The Al_Ag⁰ defect (site 3 of 3) in Ag₅Al [P4/mmm] (24-atom cell, Ag-rich) was studied in AM05 (remark: doubtful: it includes the strain energy of another functional's geometry), where its defect formation energy equals -0.18 eV.
Within HSE06, the (110) face of Ti₅Pd [P4/mmm] (4.1 Å film) is found to have a density of states within about 0.2 eV of the Fermi level of 0.654 states/eV per atom.
Ni₉Ag₂AuC₃ [P-3m1] was studied in optPBE-vdW, where its density of states within about 0.4 eV of the Fermi level equals 0.848 states/eV per atom, its spin polarisation near the Fermi level equals -8.14 %, its largest spin moment on one atom equals 0.198 μB and its energy of mixing from Ni3AuC and Ni3AgC in the Pm-3m structure equals -0.575 meV/atom.
Be₂Si₂AsP₃ [Pm] was studied in SevenNet-0 (machine-learned potential), where its transverse speed of sound in a polycrystal equals 2.843 km/s and its elastic Debye temperature equals 369.2 K.
The (0001) surface of Co3Ni2 [R-3m] (10.0 Å film) was studied in r²SCAN, where its surface energy equals 2.04 J/m².
Mo₄AlS₈ [I-4m2] was studied in HSE06 (remark: doubtful), where its calculated band gap equals 0.44 eV.
The Yᵢ⁰ defect in Y₅Sc₃ [P4mm] (32-atom cell, Y-rich) was studied in HSE06 (remark: doubtful: it includes the strain energy of another functional's geometry), where its defect formation energy equals 1.30 eV.
Within HSE06, the (100) surface of CaRhP [I41md] (8.2 Å film) is found to have a work function of 3.23 eV.
Within PBEsol, the (010) face of ScHfAg [Pnma] (9.5 Å film) is found to have a surface energy of 1.70 J/m².
The (11-20) face of Ge₆SiC [R3m] (7.6 Å film) was studied in PBEsol, where its electron affinity equals 4.60 eV.
Within HSE06, the (100) face of SrCo₂N₂ [I4/mcm] (6.0 Å film) is found to have an ionization potential of 2.99 eV.
The Co_Ge⁰ defect in Co₂GeO₄ [Fd-3m] (28-atom cell) was studied in r²SCAN, where its net spin moment of the cell equals 29 μB and its largest spin moment on one atom equals 2.806 μB.
Within r²SCAN, the (110) surface of KIn2ClBr2 [I4/mmm] (6.4 Å film) is found to have an electron affinity of 1.91 eV.
Within r2SCAN-L, the Ni_Sb⁰ defect in Ni₉SiSb₂ [P4/mmm] (48-atom cell, from the pure elements) (remark: doubtful: it includes the strain energy of another functional's geometry) is found to have a defect formation energy of 0.22 eV.
Ba₂CuSi₂O₇ [P-42₁m] was studied in r2SCANh, where its calculated gap between filled and empty levels equals 2.777 eV and its largest spin moment on one atom equals 0.754 μB.
The (10-10) face of Sr₂CdO₃ [P-3m1] (15.4 Å film) was studied in HSE06 (remark: doubtful: the cells may differ in a second way, such as a distortion that only some of them made, so their differences needn't come from the stated change), where its calculated band gap equals 2.51 eV.
Within r2SCAN+D3(BJ)-ATM, a neutral Ru-on-Al antisite in ZrRuAl [Cmcm] (36-atom cell, from the pure elements) is found to have a defect formation energy of 1.76 eV.
The Fe_Zn defect in wurtzite ZnTe (25% Fe) was studied in CAM-B3LYP (remark: doubtful: the moment doesn't fit the electron count, so bands are partly filled on this k-mesh), where its calculated widest gap near the Fermi level equals 0.305 eV, its calculated gap between filled and empty levels equals 0.000 eV, its net spin moment of the cell equals 3.75 μB and its largest spin moment on one atom equals 3.352 μB. Experimentally, ZnTe (P63mc) has a band gap of 2.3 eV (nanostructure, micro-photoluminescence of single nanowires at room temperature).
Zn substituting for Pt (site 1 of 3) in La2Pt4CuSi3 [C222] (1 in 12) was studied in r2SCAN+rVV10 (remark: doubtful: it includes the strain energy of another functional's geometry), where its substitution energy equals 1.17 eV.
The (001) face of Nb₂RhAu₂ [Immm] (14.3 Å film) was studied in HSE06, where its calculated band gap equals 0.00 eV.
The Si_Pd defect in B2 PdIn (1 in 16) was studied in AM05, where its density of states within about 0.4 eV of the Fermi level equals 0.339 states/eV per atom.
Within r²SCAN, the (11-20) surface of Zr3NbC2N2 [R-3m] (8.1 Å film) is found to have a density of states within about 0.2 eV of the Fermi level of 0.367 states/eV per atom.
Within r²SCAN, the P_N defect (site 1 of 2) in HfNb₄MoN₆ [R3] (1 in 24) is found to have a substitution energy of 3.64 eV.
The V_O⁰ defect (next to 1 Zn) in Na₂CaZn₂O₄ [C2/m] (27-atom cell) was studied in r²SCAN, where its largest shift of a host atom equals 0.241 Å.
AuGaSe2 [I-42m] was studied in PET-OMAD-S (machine-learned potential), where its lowest optical phonon at the zone centre (negative if imaginary) equals 45.09 cm⁻¹.
Within HISS, Rh₉BiP₅ [P1] (middle pair) (remark: doubtful: it includes the strain energy of another functional's geometry) is found to have an interaction energy of the pair (negative for attraction) of 0.467 eV.
The Cd_In defect in Ti₂Pd₂InSb [Fdd2] (1 in 4) was studied in r2SCAN+D3(BJ)-ATM, where its net spin moment of the cell equals 1 μB and its largest spin moment on one atom equals 0.247 μB.
Within r²SCAN, beta-FeB [Pnma] is found to have a density of states within about 0.2 eV of the Fermi level of 0.592 states/eV per atom, a spin polarisation near the Fermi level of -35.96 % and a largest spin moment on one atom of 1.959 μB. In the lab, FeB (Pnma) shows an ordered moment of 1.1 μB (for Fe, 4 K, magnetisation).
Within r2SCAN+SOC, the (100) face of Ta₈Zn [I4/mmm] (9.6 Å film) is found to have a work function of 3.89 eV.
Sn substituting for Al (site 4 of 6) in GaAl3As4 [R3m] (1 in 18) was studied in HSE06 (remark: doubtful), where its net spin moment of the cell equals 1 μB.
Within PBEsol, the (10-10) face of FrKI₂ [R-3m] (9.0 Å film) is found to have an ionization potential of 5.06 eV.
Within PBEsol, the (100) face of Zr₂AuGe₂ [P4/mbm] (6.8 Å film) is found to have a work function of 3.46 eV.